[GGA-PBE] ordered Hg0.5Zn0.5S in P3m1, #156, at a pressure of 3 GPa: m_h* (harmonic average over directions) = 0.198 mₑ
[GGA-PBE] Hg4ZnSe5 in R3m, +2% uniaxial strain along [0001]: strain energy E_s = 2.353 meV per atom, uniaxial stress σ (positive in tension) = 1.202 GPa
[r2SCAN meta-GGA] Li3CaMnP3 in R-3: net spin moment = 0.00 μ_B/atom
[MACE-MPA-0 (machine-learned potential)] Co1 Fe1 Ni1 Pd1 in Pmmm, #47 (remark: without LO-TO splitting): ω_max(Γ) = 235 1/cm
[SevenNet-0 (machine-learned potential)] Fe1 Mn1 Pt6 in P4/mmm, #123: bulk modulus = 217 GPa
[GGA-PBE] CrFeAl12 in Amm2: cell volume per atom = 15.4 Å^3/atom
[PBE+U] Co2Nb2O7 in C2/c: net spin moment = 0.00 μ_B/atom
[GGA-PBEsol] Cd2 Hg1 S2 Se1 in P3m1, #156, (0001) plane strained biaxially by -2.4%: out-of-plane strain ε_⊥ for the (0001) orientation = 2.246 %
[Stillinger-Weber (force field)] ordered Cd0.25Zn0.75S0.5Te0.5 in Cmm2, #35, P2 ordering: cell volume per atom = 25.3 Å^3/atom
[DFT-LDA] ordered TiSnS3.5Se0.5, atomically thin sheet, +0.8% uniaxial strain along the shortest lattice vector: density of states N(E) averaged over approximately E_F ± 0.2 eV = 0.159 states/eV per atom, 2D uniaxial stress σ (positive in tension) = 0.501 N/m
[DFT-LDA] Ca1 Ga2 in P6/mmm, #191, input structure in space group P-3m1: formation enthalpy = -0.56 eV atom⁻¹; vs experiment: Ca1 Ga2 (P63/mmc): formation enthalpy -116 kJ/mol (give or take 0.05, at 298 K, by liquid-gallium solution calorimetry)
[GGA-PBE] Al1 Ru3 in Immm, #71 (remark: doubtful: it includes the strain energy of another functional's geometry): formation enthalpy = -0.12 eV atom⁻¹